Simulation summary

We ran PET-MAD-S 1.6+D3(BJ) (machine-learned potential) on LiBa2CuBi2 (space group P-6m2) and found that its min. optical phonon freq. at Γ (imag. as negative) is 48.03 1/cm.

We ran PBEsol on tetragonal Ru₃HgSiGe (space group I4/mmm, No. 139) (remark: without LO-TO splitting) and found that its ω_max(Γ) is 331 1/cm.

We ran r²SCAN on tetragonal WPt₃Cu₂ (space group P4/mmm, No. 123) and found that its DOS within ~0.2 eV of EF is 0.538 states/eV per atom, its Drude ħω_p (rms average over x, y and z) is 5.490 eV, its in-plane Drude plasma frequency is 5.882 eV, its intraband plasma energy for polarisation parallel to the c axis is 4.607 eV, its orientationally averaged ρλ figure of merit is 9.470 10⁻¹⁶ Ω m² and its ρλ figure of merit for basal-plane transport is 8.073 10⁻¹⁶ Ω m².

We ran PET-OMat-S (machine-learned potential) on triclinic CdAgGaSe₂S (space group P1, No. 1) and found that its average volume per atom is 25.9 Å3/atom.

When rhombohedral InAl₃Sb₄ (space group R3m, No. 160) is calculated with PBEsol, the average volume per atom is 30.5 Å3/atom.

When monoclinic Zn₃AsCl₂I (space group Pm, No. 6) (using the Zn₃PCl₂I cell parameters) is calculated with PBEsol (remark: doubtful), the static dielectric constant is 8.8.

When cubic CaMgAgY (space group F4̄3m, No. 216) is calculated with PBEsol, the average volume per atom is 25.3 Å3/atom.

We ran vdW-DF3-opt2 on hexagonal TaRu₃ (space group P6₃/mmc, No. 194) and found that its DOS within ~0.2 eV of EF is 1.255 states/eV per atom.

When monoclinic Sn₂Ge₂S₂TeSe (space group Pm, No. 6) is calculated with LDA (remark: doubtful: it includes the strain energy of another functional's geometry), the alloy formation enthalpy from the Pmn21 parent compounds SnGeSSe and SnGeSTe is 4.166 meV per atom.

When orthorhombic VIr (-1.2% axial strain in the [010] direction) is calculated with WC, the DOS within ~0.2 eV of EF is 0.638 states/eV per atom and the average band velocity magnitude at EF is 2.845 10⁵ m/s.

When tetragonal LaTeF (space group P4/nmm, No. 129) is calculated with PET-OMAD-S (machine-learned potential), the elastic stiffness c44 is 44.10 GPa, the Poisson's ratio νH in the Hill approximation is 0.284, the longitudinal wave velocity of the polycrystalline aggregate is 3.623 km s⁻¹, the transverse wave speed cT in a polycrystalline solid is 1.991 km s⁻¹ and the elastic Debye temperature θD is 231.8 K.

We ran SevenNet-l3i5 (machine-learned potential) on tetragonal barium gallate (space group I4₁/a, No. 88) and found that its min. optical phonon freq. at Γ (imag. as negative) is -60.42 1/cm.

When rhombohedral barium hexafluorosilicate (space group R3̄m, No. 166) (+3% [0001] uniaxial strain, lateral dimensions fixed) is calculated with PET-MAD-S 1.6 (machine-learned potential), the energy difference ΔE with respect to the unstrained lattice is 4.375 meV per atom and the longitudinal stress in uniaxial tension (+) or compression (−) is 3.388 GPa.

We ran HISS+SOC on orthorhombic W₄Si₃Ge₅ (space group Imm2, No. 44) (under an applied pressure of 15 GPa) and found that its average volume per atom is 13.3 Å3/atom.

When Ba2Zn2OSe2F2 (space group I4/mmm) is calculated with PBEsol, the ΔEf is -2.16 eV per atom.

We ran LDA on trigonal CuAu (space group P3̄m1, No. 164) (using the PtAu cell parameters) and found that its DOS within ~0.2 eV of EF is 0.299 states/eV per atom and its average band velocity magnitude at EF is 10.93 10⁵ m/s.

When tetragonal iron mononitride (space group I4/mmm, No. 139) is calculated with SevenNet-l3i5 (machine-learned potential), the average volume per atom is 8.5 Å3/atom. As measured, FeN (F-43m) has a volume of 9.99 Å³/atom (diffraction).

When HfNbV2C4 (space group Cmmm) is calculated with PBEsol, the min. optical phonon freq. at Γ (imag. as negative) is -140.7 1/cm.

We ran SOGGA on monoclinic Ag₂CdSiSe₃Te (space group Cm, No. 8) (biaxial ε∥ = -3%, (100) plane) and found that its energy difference ΔE with respect to the unstrained lattice is 8.384 meV per atom and its direction-averaged in-plane stress σip (positive for tension) is -1.607 GPa.

When rhombohedral Pb₄PtS₄Se (space group R3̄m, No. 166) is calculated with rev-vdW-DF2 (remark: doubtful), the DOS within ~0.2 eV of EF is 0.335 states/eV per atom.

When tetragonal Pd₅InAs (space group P4/mmm, No. 123) is calculated with rVV10, the ΔEf is -0.42 eV per atom.

We ran HSE06 on tetragonal Au₂AgZn (space group P4/mmm, No. 123) (under an applied pressure of 6 GPa) and found that its DOS within ~0.2 eV of EF is 0.236 states/eV per atom and its average band velocity magnitude at EF is 12.32 10⁵ m/s.

When monoclinic Mg₂Te₃O (space group P2₁, No. 4) is calculated with r²SCAN, the ΔEf is -1.11 eV per atom.

We ran PBEsol on monoclinic Cd₄TaNbN₆ (space group C2, No. 5) (remark: doubtful) and found that its hole conductivity effective mass (directional harmonic mean) is 1.376 m0.

We ran PBEsol on monoclinic cadmium metastannate (space group P2₁/m, No. 11) (-0.75% axial strain in the [010] direction) (remark: without LO-TO splitting) and found that its ω_max(Γ) is 654 1/cm.

When tetragonal Ta₂HfC₂Si (space group I4mm, No. 107) is calculated with r²SCAN, the DOS within ~0.2 eV of EF is 0.323 states/eV per atom.

We ran DD-PBE0+SOC on InGaAlAs3 (space group C2221) and found that its calculated minimum direct band gap is 1.014 eV.

We ran PET-OMat-S (machine-learned potential) on orthorhombic Zr₂RuSi₂ (space group Immm, No. 71) (+0.5% axial strain in the [001] direction) and found that its average volume per atom is 16.9 Å3/atom.

We ran r²SCAN on V2Sn (space group I4/mmm) (+2% biaxial strain in the (100) plane) and found that its DOS within ~0.2 eV of EF is 0.612 states/eV per atom, its average band velocity magnitude at EF is 3.466 10⁵ m/s, its energy difference ΔE with respect to the unstrained lattice is 8.845 meV per atom and its direction-averaged in-plane stress σip (positive for tension) is 4.575 GPa.

When tetragonal palladium silicide (space group I4/mmm, No. 139) is calculated with r²SCAN, the DOS within ~0.2 eV of EF is 0.309 states/eV per atom, the average band velocity magnitude at EF is 8.749 10⁵ m/s, the G_Hill is 53.27 GPa, the E_VRH is 145.2 GPa, the Poisson's ratio νH in the Hill approximation is 0.362 and the longitudinal wave velocity of the polycrystalline aggregate is 5.099 km s⁻¹.

When Ca6SnO8 (space group Fm-3m) is calculated with PBEsol, the static dielectric constant is 12.1.

When monoclinic ScGaAl₂N₄ (space group Pm, No. 6) (under an applied pressure of 8 GPa) is calculated with DSH, the calculated E_gap is 5.04 eV.